r²SCAN gives Li$_{3}$Pb$_{2}$S$_{6}$U (C2/m) a 3p orbital population per S atom (occupied states) of 4.7 and a S 3p-band center vs. VBM (occupied states) of -2.14 eV.
r²SCAN gives Mg$_{3}$Rh$_{4}$W (I4/mmm) a Bader volume averaged over Mg sites of 5.0 Å^3, a Bader volume averaged over W sites of 14.9 Å^3 and a Bader volume averaged over Rh sites of 21.9 Å^3.
r²SCAN gives Hf3Zr3CoAl2 (P-62m) a spontaneous magnetization of 0.029 T and a DOS spin polarization at E$_{F}$ of -12 %.
r²SCAN+rVV10 gives RbCd2InBr6 (C2/c) an E$_{hull}$ of 74 meV per atom, a cohesive energy of 2.62 eV per atom and a theoretical density of 4.45 g/cm³.
r²SCAN+rVV10 predicts that Al$_{2}$BaTe$_{4}$ (Cccm) has a computed V(∂E$_{g}$^dir/∂V) of 0.80 eV and an inverse volume compressibility of 25.5 GPa.
r²SCAN+U predicts that BaDyCo4O7 (Cmc21) has an electron mass parallel to the a-axis of 8.3 m0 and an electron mass parallel to the c-axis of 14 m0.
HSE06 gives Rb$_{2}$S$_{6}$U$_{2}$Zr (C2/m) a computed energy gap of 0.27 eV.
r²SCAN+U gives LaCrO3 (Pnma) a band gap pressure coefficient of 6.7 meV/GPa, a computed band gap volume deformation potential of -1.23 eV, a slope of ln(magnetic moment) vs. ln(volume) of 0.25 and an inverse volume compressibility of 185 GPa. As measured, it has a bulk modulus of 188 GPa (high-pressure neutron powder diffraction at room temperature).